Calculated properties

Na2In2SiS6 in Cc, at the r2SCAN geometry | PBEsol with ACBN0's U's | theoretical band gap 3.66 eV; vs lab value: band gap 3.27 eV (monoclinic)
indium orthovanadate in Cmcm | rev-vdW-DF2 | orientation-averaged shear modulus G 41.4 GPa | Young's modulus (isotropic average) 106 GPa | isotropic Poisson ratio ν 0.278 | elastic constant C11 198 GPa | elastic constant C12 62.6 GPa | elastic constant C13 70.8 GPa
rocksalt europous oxide | HSE06 | optical permittivity ε_opt 8.76; vs lab value: electronic permittivity 3.85
P-phase sodium metaniobate | PBEsol | theoretical smallest direct gap 2.35 eV; vs lab value: smallest direct gap 4.45 eV (295 K, spectroscopic ellipsometry)
TeI4 in I41/amd | LDA | a-axis lattice constant 16.377 angstrom | c-axis lattice parameter 11.379 angstrom; vs lab value: a = 16.12, c = 11.2 Å (tetragonal, X-ray diffraction)
ceria (CeO2) in Fm-3m | optB86b-vdW | a-axis lattice constant 5.439 angstrom; vs lab value: a = 5.411 Å (fluorite, powder, after six TPR/OSC redox cycles, XRD)
mullite-type BiMn2O5 | HSE06+D3 | volume 11.3 Å³/atom; vs lab value: volume 11.59 Å³/atom (diffraction)
orthorhombic calcium zirconium trioxide in Pnma | SCAN | elastic constant C33 283 GPa | elastic constant C44 85.6 GPa | elastic constant C66 96.1 GPa